Calculated properties

[HSE06@PBE] In3Ga2AlN6 (P3m1): theoretical smallest direct gap = 1.195 eV
[GW (G0W0 from PBE)] Mo1 O6 W1 (#38), +2.4% shear, axes [100] and [010]: theoretical smallest direct gap = 2.414 eV
[revPBE+D3(BJ)] Mg1 O2 Pb1 (#99): theoretical smallest direct gap = 2.462 eV
[HSE06@PBE] Pb1 S2 Zn1 (#156): theoretical smallest direct gap = 2.204 eV
[revTPSS] lanthanum lutetium oxide (#156): theoretical smallest direct gap = 4.459 eV [measured: LaLuO3 (Pnma): optical gap 5.6 eV (at an unstated temperature, on a single crystal)]
[r²SCAN] α-germanium monosulfide: theoretical smallest direct gap = 1.341 eV [measured: smallest direct gap 1.6 eV (single crystal, room-temperature absorption)]
[revTPSS] PZT 50/50 (#99): theoretical smallest direct gap = 2.839 eV
[PBEsol0] titanium orthosilicate (#5), keeping the SnSiO4 lattice: theoretical smallest direct gap = 6.426 eV
[HSE06@PBE] alpha-gallium oxide, (0001)-plane biaxial strain: -1%: theoretical smallest direct gap = 4.747 eV [measured: unstrained Ga2O3 (corundum, R-3c): smallest direct gap 5.32 eV]
[r2SCAN+rVV10] Mo2 S5 Se3 W2 (#156), (0001)-plane biaxial strain: +1.2%: theoretical smallest direct gap = 0.840 eV
[PBE] Bi1 Sb3 Se4 Te2, 2D form, biaxial in-plane strain ε = -0.8%: theoretical smallest direct gap = 1.126 eV
[vdW-DF2] Ba3 O9 Ti2 Zr1 (#99): theoretical smallest direct gap = 2.073 eV
[PBE+D3] Cd1 S2 Te2 Zn3 (#35), +2% biaxial strain parallel to (010), zero out-of-plane strain: theoretical smallest direct gap = 0.750 eV
[HSE06] S4 Sn1 Ti1, 2D form, biaxial in-plane strain ε = -2%: theoretical smallest direct gap = 1.552 eV
[PBE0@PBE] Al4 S2 Se1 Te1 (#156): theoretical smallest direct gap = 2.546 eV
[LDA] Al2 Cs2 O3 S1 (#166), (0001)-plane biaxial strain: +1.5%: theoretical smallest direct gap = 3.059 eV
[LDA] cadmium metastannate (#12), -2.4% biaxial strain parallel to (100), zero out-of-plane strain: theoretical smallest direct gap = 0.656 eV [measured: unstrained CdSnO3 (Pnma): band gap 3.0 eV (powder)]
[HSE06@PBE] H4NF (P63mc): theoretical smallest direct gap = 8.501 eV
[HSE06@PBE] Cs2 Pt3 S2 Se2 (#42), ε = +3% along [100], all other strain components zero: theoretical smallest direct gap = 2.548 eV
[HSE06] cubic pyrochlore lead pyrotantalate: theoretical smallest direct gap = 2.619 eV
[HSE06@PBE] ZrSn3S8, sheet: theoretical smallest direct gap = 2.156 eV
[HSE06@PBE] anatase-type tin dioxide (#141), (001)-plane biaxial strain: -1.2%: theoretical smallest direct gap = 3.761 eV [measured: SnO2 (P42/mnm): band gap 3.5 eV (n-type electrode)]
[LDA] cadmium chloride, 2D form: theoretical smallest direct gap = 3.862 eV
[SCAN] O6 Pb2 Sn1 Zr1 (#123): theoretical smallest direct gap = 2.800 eV